Simulation summary

| Compound | Space group | System | Functional | Remark | Highest Γ-point phonon frequency [cm^-1] | observed |
|---|---|---|---|---|---|---|
| rutile GeO2 | P42/mnm | +1.5% shear strain between [001] and [100] | rigid-ion Morse (force field) | without LO-TO splitting | 975 | unstrained GeO2 (rutile-type, P42/mnm): highest zone-centre phonon = 873 cm⁻¹ (300 K, micro-Raman spectroscopy) |